First-principles data

maricite-type sodium iron(II) phosphate | r²SCAN | ΔHf: -2.17 eV per atom
B4CeRu (Cmmm) | r²SCAN | ΔHf: -0.63 eV per atom
KLi2NbO4 (P3121) | r²SCANh | ΔHf: -2.53 eV per atom
As2CuLi5 (Pmma) | r²SCAN+rVV10 | ΔHf: -0.68 eV per atom
La2MgSi2 (P4/mbm) | PBEsol | ΔHf: -0.68 eV per atom
Li3Ni2NbO6 (C2/m) | r²SCAN+U | ΔHf: -2.19 eV per atom
Co2O11P3 (Amm2) | r²SCAN+U | ΔHf: -1.88 eV per atom
NdNiSb (P63/mmc) | PBE | ΔHf: -0.82 eV per atom
Mn2Cl5 (C2/c) | r²SCAN+U+rVV10 | ΔHf: -1.37 eV per atom
IK2LaO6 (P63/mmc) | r²SCAN | ΔHf: -1.74 eV per atom
Sr3CoPdO5 (C2/c) | r²SCAN+U | ΔHf: -2.27 eV per atom
Cs5O9Ru2 (C2221) | r²SCAN | ΔHf: -1.39 eV per atom
Cr2F6Li (C2/c) | r²SCAN | ΔHf: -3.00 eV per atom
F4O4Si3 (I4/mcm) | r²SCAN | ΔHf: -3.17 eV per atom
AlCuMg3S5 (P3m1) | HSE06 | ΔHf: -1.27 eV per atom
ordered CsTe0.5Se0.5 (Imm2) | r²SCAN+rVV10 | ΔHf: -1.07 eV per atom
cubic MnZrF6 (Fm-3m) | r²SCAN | ΔHf: -3.61 eV per atom
Ag2BaSiTe4 (I-42m) | HSE06 | ΔHf: -0.67 eV per atom
thiogallate-type cadmium aluminum sulfide | HSEsol | ΔHf: -1.11 eV per atom
ordered Hg0.5Cd0.5PS3 (P-31c) | r²SCAN+rVV10 | ΔHf: -0.40 eV per atom
LaS4Sc2 (Cmcm) | r²SCAN+rVV10 | ΔHf: -2.35 eV per atom
Co3H6Na (C2/m) | r²SCAN | ΔHf: -0.07 eV per atom
ScPt2Si (Cmcm) | r²SCAN | ΔHf: -1.21 eV per atom
FeNiO4Sc (Imma) | PBE | ΔHf: -1.91 eV per atom
Cl6TcV (P31c) | r²SCAN+rVV10 | ΔHf: -1.36 eV per atom
Ga2Li2Rh (R-3m) | r²SCAN | ΔHf: -0.54 eV per atom
BiOF (P42/m) | HSE06 | ΔHf: -1.69 eV per atom
Li2CN2 (dilithium cyanamide) (Fdd2) | r²SCAN+rVV10 | ΔHf: -0.73 eV per atom
Nb2I5Br3 (P1) | r²SCAN+rVV10 | ΔHf: -0.75 eV per atom
ArF4Ni (P21/c), treated as non-magnetic | r²SCAN+rVV10 | ΔHf: -1.29 eV per atom
Au2In4Mg3 (I4/mmm) | PBE | ΔHf: -0.29 eV per atom
NiAs-type titanium monoantimonide | r²SCAN | ΔHf: -0.57 eV per atom; vs experiment: formation enthalpy = -126.6 kJ/mol, or -0.6561 eV/atom (powder, 298 K, high-temperature direct synthesis calorimetry)